Computed values

Experiment gives SnGeS3 (P21/c) a volume of 24.47 Å³/atom (diffraction). Calculations on SnGeS3 (P21/c) with SCAN yield a cell volume per atom of 26 A^3/atom. Experimentally, AlSb (F-43m) has a volume of 28.86 Å³/atom (diffraction). Calculations on aluminum antimonide (AlSb) with r2SCAN yield a cell volume per atom of 29 A^3/atom. In experiments on ThO2 (Fm-3m), the volume is 14.57 Å³/atom (diffraction). Calculations on fluorite thoria with LDA yield a cell volume per atom of 14 A^3/atom. Calculations on B20 RuGe (P213) with PBE0 yield a cell volume per atom of 14 A^3/atom. Experimentally, SnPtHf (F-43m) has a volume of 20.94 Å³/atom (diffraction). With revPBE, we obtain for half-Heusler SnPtHf a cell volume per atom of 22 A^3/atom. Measurements on ScAg (Pm-3m) find a volume of 19.86 Å³/atom (diffraction). With PBEsol, we obtain for B2 ScAg (Pm-3m) a cell volume per atom of 19 A^3/atom. In the lab, BaH2 (Pnma) shows a volume of 18.54 Å³/atom (diffraction). Calculations on BaH2 (Pnma) with r²SCAN+D4 yield a cell volume per atom of 18 A^3/atom. Experiment gives Mo2S3 (P21/m) a volume of 16.48 Å³/atom (diffraction). With r²SCANh, we obtain for Mo2S3 (P21/m) a cell volume per atom of 17 A^3/atom. Experiment gives Ca3Cr2Si3O12 (Ia-3d) a volume of 10.79 Å³/atom (diffraction). With HSEsol, we obtain for Ca3Cr2Si3O12 (Ia-3d) a cell volume per atom of 11 A^3/atom. When La2Ti2O7 (P21) is measured, the volume is 12.65 Å³/atom (diffraction). Calculations on layered perovskite lanthanum dititanate (P21) with vdW-DF-cx yield a cell volume per atom of 13 A^3/atom. In experiments on SiS2 (Ibam), the volume is 24.65 Å³/atom (diffraction). Calculations on orthorhombic silicon disulfide (Ibam) with PBEsol yield a cell volume per atom of 26 A^3/atom. Experiment gives Ga4SnS7 (Pc) a volume of 22.91 Å³/atom (293 K, diffraction). Calculations on Ga4SnS7 (Pc) with LDA yield a cell volume per atom of 22 A^3/atom. Measurements on AlOCl (Pmmn) find a volume of 16.71 Å³/atom (diffraction). With r²SCANh, we obtain for aluminium oxychloride (AlOCl) (Pmmn) a cell volume per atom of 15 A^3/atom. Measurements on Yb2CdS4 (Fd-3m) find a volume of 24.24 Å³/atom (diffraction). With PBE, we obtain for Yb2CdS4 (Fd-3m) a cell volume per atom of 25 A^3/atom. Experimentally, MoSi2 (I4/mmm) has a volume of 13.42 Å³/atom (diffraction). With revPBE+D3, we obtain for α-MoSi2 (I4/mmm) a cell volume per atom of 13 A^3/atom. Calculations on Heusler AlZrPd2 (Fm-3m) with MACE-MPA-0 (a learned potential that was trained on PBE), at its own relaxed structure and not DFT's yield a cell volume per atom of 17 A^3/atom. As measured, KAsSe2 (P1) has a volume of 30.79 Å³/atom (diffraction). Calculations on KAsSe2 (Cc) with MS2 yield a cell volume per atom of 32 A^3/atom. Calculations on cuprous fluoride (CuF) (F-43m) with vdW-DF-cx yield a cell volume per atom of 14 A^3/atom. In experiments on GaRh (Pm-3m), the volume is 13.55 Å³/atom (diffraction). With r²SCAN0, we obtain for B2 GaRh a cell volume per atom of 13 A^3/atom. When Sn2Pd (I41/acd) is measured, the volume is 21.37 Å³/atom (diffraction). Calculations on α-Sn2Pd with BLYP yield a cell volume per atom of 24 A^3/atom. Measurements on Mn3Sm2Sb4S12 (C2/m) find a volume of 22.05 Å³/atom (293 K, diffraction). Calculations on Mn3Sm2Sb4S12 (C2/m) with vdW-DF2 yield a cell volume per atom of 25 A^3/atom. As measured, YPO4 (I41/amd) has a volume of 11.90 Å³/atom (diffraction). With rVV10, we obtain for zircon-type yttrium orthophosphate a cell volume per atom of 12 A^3/atom. In experiments on Pd3P2S8 (P-3m1), the volume is 22.54 Å³/atom (diffraction). Calculations on palladium thiophosphate (Pd3P2S8) (P-3m1) with SCAN yield a cell volume per atom of 24 A^3/atom. When SnTe (Fm-3m) is measured, the volume is 31.45 Å³/atom (diffraction). Calculations on NaCl-type tin(II) telluride with PBEsol yield a cell volume per atom of 31 A^3/atom.